Calculated properties

M-TaDyO4 by r2SCAN shifted to the HSE06 gap -> refractive index at long wavelengths 2.04, electronic permittivity 4.17, refractive index at 589 nm 2.08, birefringence at long wavelengths 0.090, birefringence at 589 nm 0.098, Abbe number 44; vs experimental value: TaDyO4 (M'-type fergusonite, P2/a, P2/c): electronic permittivity 4.66 (ceramic, 300 K, infrared reflectivity fit)
rock-salt HgSe (Fm-3m) by DFT-r2SCAN -> permittivity at 633 nm (ε1) 17, permittivity at 633 nm (ε2) 6.1
hexagonal AuNiSr2As2 (P-6m2, #187) by DFT-r2SCAN -> states at the Fermi level per eV per atom of its element (Sr 4d) 0.13, states at the Fermi level per eV per atom of its element (Ni 3d) 1.27, states at the Fermi level per eV per atom of its element (Au 5d) 0.060, states at the Fermi level per eV per atom of its element (As 4s) 0.012, states at the Fermi level per eV per atom of its element (As 4p) 0.31
monoclinic HfCr2Sr3O9 (C2, #5) by r2SCAN+U -> mean Bader basin volume (Sr) 15.6 Å³, mean Bader basin volume (Cr) 6.7 Å³, mean Bader basin volume (Hf) 9.4 Å³, mean Bader basin volume (O) 12.3 Å³
monoclinic ZrInF5 (P2_1/c, #14) by DFT-r2SCAN -> hole mass (along b) 3.9 m_e, hole mass (at 3° from c) 4.5 m_e, hole mass (at 3° from the normal to the bc plane) 19 m_e
AuS (C2/m) by r2SCAN+rVV10 -> hole mass (at 33° from the normal to the bc plane) 0.41 m_e, hole mass (along b) 0.87 m_e, hole mass (at 33° from c) 1.5 m_e
monoclinic VNaCs2Se4 (P2_1/m, #11) by DFT-HSE06 -> calculated least direct gap 2.16 eV, calculated band gap with spin-orbit coupling 2.08 eV
hexagonal SnNi3Mg2 (P6_3/mmc, #194) by DFT-r2SCAN -> quadrupole coupling size (Ni) 6.71 MHz, highest NQR line (Ni) 3.50 MHz, field gradient Vzz (Sn) -14.6 ×10²¹ V/m², field gradient's asymmetry (Sn) 0.00
orthorhombic Au2Ca2Sr (Cmc2_1, #36) by DFT-r2SCAN -> formation energy -0.68 eV/atom
rhombohedral IrFe6Ge (R-3m, #166) by DFT-r2SCAN -> sizes of spin moments (with spin-orbit coupling, Ir) 0.94 μB, net spin moment (with spin-orbit coupling) 17.32 μB per formula unit
tetragonal ThCr2NaO8 (I-4m2, #119) by r2SCAN+U shifted to the HSE06 gap -> calculated onset above band gap 0.19 eV, onset of direct absorption at 10 per μm 2.38 eV, direct absorption at 589 nm 0.00 per μm, efficiency of an ideal solar cell 0.5 μm thick by direct absorption 10.4 %
Bi(SO4)F (C2/m) by DFT-r2SCAN -> distance to the next valence band 0.14 eV
triclinic BiPbAg2F8 (P-1, #2) by DFT-r2SCAN -> formation energy -2.01 eV/atom
Ta3NbMoS10 (R3m) by r2SCAN+rVV10 -> mean Bader charge (Ta) 1.85 e, mean Bader charge (Nb) 1.72 e, mean Bader charge (Mo) 1.36 e, mean Bader charge (S) -0.86 e
trigonal Pa2CaBa3O9 (P-3m1, #164) by DFT-r2SCAN -> formation energy -3.53 eV/atom
orthorhombic ZnPd3Ba2 (Pmm2, #25) by DFT-r2SCAN -> interband ε2 (3 eV) 9.6, interband ε2 (5 eV) 4.0